{"formula": "fcc Ni", "case": "Mn on a lattice site, sublattice concentration 1/27", "xc": "DFT-PBE", "DOS within ~0.4 eV of E_F [states/eV per atom]": 1.458, "spin polarisation near the Fermi level [%]": -61.40, "total magnetic moment per cell [μ_B]": 19.91, "largest single-site spin moment (m_max) [μ_B]": 3.194}
{"formula": "Al5In3P4As4", "sg": "P1", "xc": "hybrid DFT (HSE06)", "theoretical bandgap energy [eV]": 2.11}
{"formula": "AuMg", "case": "(110) film, about 9 Å thick, with Cu for the outermost Au", "xc": "DFT-PBEsol", "DOS within ~0.2 eV of E_F [states/eV per atom]": 0.401}
{"formula": "SnGeSi", "sg": "P3m1", "case": "neutral vacancy on the Ge sublattice (next to 1 Ge and 3 Sn), 36-atom supercell, referenced to the pure elements", "xc": "DFT-PBE", "defect formation enthalpy ΔH_f [eV]": 1.08}
{"formula": "Cu3Au-type MnNi3(111) slab", "case": "8.1 Å thick layer", "xc": "DFT-PBEsol", "WF [eV]": 4.95}
{"formula": "H4PF", "sg": "P63mc", "case": "O at the F position, sublattice concentration 1/6", "xc": "DFT-PBEsol", "a-axis lattice constant [Å]": 5.769, "unit-cell parameter c [Å]": 9.295, "⟨d_NN⟩ at the dopant site [Å]": 0.981, "volume change per atom [%]": 0.865}
{"formula": "HfTiGe2Si2", "sg": "C2", "xc": "DFT-PBE", "a-axis lattice constant [Å]": 5.059, "lattice parameter b [Å]": 8.645, "unit-cell parameter c [Å]": 5.114, "ρ_calc [g/cm3]": 7.304, "mean NN distance [Å]": 2.646, "angle β between the conventional lattice vectors a and c [°]": 119.6}
{"formula": "Ga3PAsSb(100) slab", "sg": "Imm2", "case": "6.0 Å thick layer", "xc": "DFT (r2SCAN)", "remark": "doubtful: it includes the strain energy of another functional's geometry", "surface energy σ [J m-2]": 0.72}
{"formula": "Hf2Al3(100) slab", "sg": "Fdd2", "case": "9.5 Å thick layer", "xc": "DFT (r2SCAN)", "surface energy σ [J m-2]": 1.94}
{"formula": "Heusler LiAg2In(110) slab", "case": "4.7 Å thick layer", "xc": "DFT (r2SCAN)", "remark": "doubtful: it includes the strain energy of another functional's geometry", "surface energy σ [J m-2]": 0.75}
{"formula": "GaSBr", "sg": "Pmmn", "case": "two-dimensional structure, thickness of 2 layers", "xc": "PBE0@PBE", "ionisation energy [eV]": 7.35}
{"formula": "CoCu", "sg": "P-6m2", "xc": "MACE-MPA-0 (machine-learned potential)", "volume [A^3/atom]": 11.4}
{"formula": "antifluorite Na2Se(110) slab", "sg": "Fm-3m", "case": "14.5 Å thick layer", "xc": "DFT-PBE", "electron affinity [eV]": 2.67}
{"formula": "Pb3ZrTi2O9", "sg": "Cmm2", "case": "neutral O vacancy (next to 2 Ti), 30-atom cell, from the pure elements", "xc": "MACE-MPA-0+D3(BJ) (machine-learned potential)", "defect formation enthalpy ΔH_f [eV]": 5.02}
{"formula": "Mg2Zn2Te3Se", "sg": "R3m", "xc": "MACE-MPA-0 (machine-learned potential)", "Voigt–Reuss–Hill shear modulus [GPa]": 16.57, "Hill Young's modulus E_H [GPa]": 43.85, "elastic stiffness constant C11 [GPa]": 66.24, "elastic stiffness constant C12 [GPa]": 30.54, "elastic stiffness constant C13 [GPa]": 24.84, "elastic stiffness constant C33 [GPa]": 78.59}
{"formula": "B1 ScSb", "xc": "DFT-PBEsol", "DOS within ~0.2 eV of E_F [states/eV per atom]": 0.181, "average band velocity magnitude at E_F [10⁵ m/s]": 6.613}
{"formula": "high-temperature LaIr2Si2(100) slab", "case": "6.3 Å thick layer", "xc": "DFT-PBEsol", "mean NN distance [Å]": 2.517, "film thickness (nucleus to nucleus) [Å]": 4.339, "minimum interatomic distance [Å]": 2.338}
{"formula": "ordered Ga0.8Al0.2P(100) slab", "sg": "Imm2", "case": "5.8 Å thick layer", "xc": "DFT-PBE", "ionisation energy [eV]": 5.48}
{"formula": "α-PbO2-type TiO2", "case": "Ga at the Ti position, Ga doping level: 12.5%", "xc": "DFT-PBE", "total magnetic moment per cell [μ_B]": 0.974, "largest single-site spin moment (m_max) [μ_B]": 0.180}
{"formula": "2H-ZnSe", "case": "Cu at the Zn position, 8.33% Cu-doped, under +2% (0001) epitaxial strain", "xc": "DFT-PBEsol", "theoretical widest DOS gap near the Fermi level E_F [eV]": 0.962, "theoretical ε(lowest unoccupied) − ε(highest occupied) [eV]": 0.000, "observed": "undoped ZnSe (wurtzite, P63mc): band gap 2.8 eV"}
{"formula": "Ti4PdPt3Sn2Si2", "sg": "Cmm2", "xc": "rSCAN", "volume [A^3/atom]": 18.2}
{"formula": "Ca2ZnSn", "sg": "Amm2", "xc": "PET-OMAD-S (machine-learned potential)", "volume [A^3/atom]": 27.0}
{"formula": "TiIrO4", "sg": "Cmmm", "xc": "DFT-PBEsol", "ΔH_f [eV per atom]": -1.95}
{"formula": "MgSiO3", "sg": "C2/m", "xc": "rigid-ion Morse (force field)", "Θ_D (elastic) [K]": 760.3, "observed": "MgSiO3 (Pbca): Debye temperature 732 K (single crystal, from elastic constants, mean sound speed from measured single-crystal elastic constants)"}